Computed values

formula; symmetry; case; theory; volume [Å³ per atom]; expt.
rutile ZnF₂; -; at p = 3 GPa; AM05; 11.4; ZnF2 (P42/mnm) at ambient pressure: volume = 11.55 Å³/atom (diffraction)
ZrTiN; Pmn2₁, orthorhombic; -; BLYP; 14.9; -